Benchmark for U2Fe2Sn (P4/mbm)

Lattice constant a: calculated: r²SCAN 7.245 Å; GGA-PBEsol 7.173 Å | expt.: 7.296 Å (diffraction)
Lattice constant c: calculated: GGA-PBEsol 3.314 Å; r²SCAN 3.324 Å | expt.: 3.446 Å (X-ray diffraction)
Volume: calculated: GGA-PBEsol 17.05 Å³/atom; MACE-MPA-0 (machine-learned potential) 17.96 Å³/atom; PET-OMat-S (machine-learned potential) 17.78 Å³/atom; r²SCAN 18.83 Å³/atom | expt.: 18.34 Å³/atom (diffraction)